Computed values

tetragonal Sr2MnO3Cl (P4/nmm), FM by HSEsol -> net magnetic moment μ 0.6 μB per atom
cubic K2InGaCl6 (Fm-3m) by DFT-PBEsol -> enthalpy of formation -1.4 eV/atom
orthorhombic nickel monosilicide (Pmmn) by DFT (LDA) (remark: doubtful: it includes the strain energy of another functional's geometry) -> relative energy vs. the Pnma polymorph 57.41 meV per atom
monoclinic FePt3Ni2 (P2/m), -0.8% isotropic strain within the (001) plane by PET-OMat-S (machine-learned potential) -> E_strained − E_unstrained 2.401 meV per atom, avg. in-plane stress (+ = tension) -3.653 GPa
defect chalcopyrite cadmium aluminum sulfide (I-4), -1.2% isotropic strain within the (110) plane by PBE0@PBE -> computed min. direct gap 4.641 eV; vs measured: unstrained CdAl2S4 (tetragonal, I-4): band gap 4.2 eV (approximate)
Pt2SSe3 (P-1) by PBE+D3(BJ) -> enthalpy of formation -0.4 eV/atom
rock-salt aluminium nitride, under 1.5 GPa pressure by PBE0+D3(BJ) -> computed band gap 6.9 eV; vs measured: AlN (adamantine, P63mc) at ambient pressure: band gap 6.2 eV (300 K)
Sn2Si4C5Ge (P3m1), +2% biaxial strain in the (0001) plane by rev-vdW-DF2 -> mean atomic volume 14 Å³ per atom
tetragonal lead hafnium oxide (I4/m), +3% isotropic strain within the (001) plane by MACE-MPA-0 (machine-learned potential) -> mean atomic volume 18 Å³ per atom; vs measured: unstrained PbHfO3 (Pbam): volume 14.10 Å³/atom (100 K, diffraction)
Au3In3N2Bi2 (P4mm) by vdW-DF-cx -> electronic density of states near the Fermi level (within about 0.2 eV) 0.430 states/eV per atom
TiSnF8, sheet, -2% biaxial strain in its plane by HSEsol -> computed min. direct gap 6.052 eV
cubic barium yttrium niobate (Fm-3m), +0.75% isotropic strain within the (110) plane by DFT-PBE (remark: doubtful) -> static ε_r 93; vs measured: unstrained Ba2YNbO6 (Fm-3m): static permittivity 33 (at 1 MHz)
hexagonal ordered W0.5Mo0.5Se2 (P-6m2), -2.4% isotropic strain within the (0001) plane by rev-vdW-DF2 -> mean atomic volume 20 Å³ per atom
trigonal HgZnSSe (P3m1) by DFT-r2SCAN (remark: without LO-TO splitting) -> highest-frequency Γ mode without LO–TO splitting 296 1/cm
TlGaS2 (P3m1) by MACE-MPA-0+D3(BJ) (machine-learned potential) -> Hill-averaged shear modulus G_H 16.50 GPa, aggregate Young's modulus Y (VRH) 41.37 GPa, elastic tensor component C11 67.15 GPa, elastic tensor component C12 21.62 GPa, elastic tensor component C13 3.60 GPa, elastic tensor component C33 62.84 GPa
rhombohedral B2NP (R3m) by DFT-PBEsol -> enthalpy of formation -0.4 eV/atom